First-principles data

## UAu2 (Cmmm), (001) in-plane biaxial strain of +3%
r2SCAN results
density of states within about 0.4 eV of the Fermi energy: 0.880 states/eV per atom
largest atomic spin magnetic moment: 2.758 μB
strain energy: 27.87 meV atom⁻¹
⟨σ∥⟩ (tension positive): 6.932 GPa
measured: unstrained UAu2 (P6/mmm): ordered moment = 1 μB (for U, 2 K, magnetometry and neutron diffraction)

## LuFeNO (P4/mmm)
HSEsol results
magnetic moment: 1.00 Bohr magnetons per atom

## Y4CdAuZn2 (Pmm2), (100) in-plane biaxial strain of +1.5%
vdW-DF-cx results
density of states within about 0.2 eV of the Fermi energy: 0.906 states/eV per atom

## Ni5Ag2Sn (I4/mmm), at the lattice parameters of Ni5Cu2Sn
HSE06 results
theoretical bandgap: 0.00 eV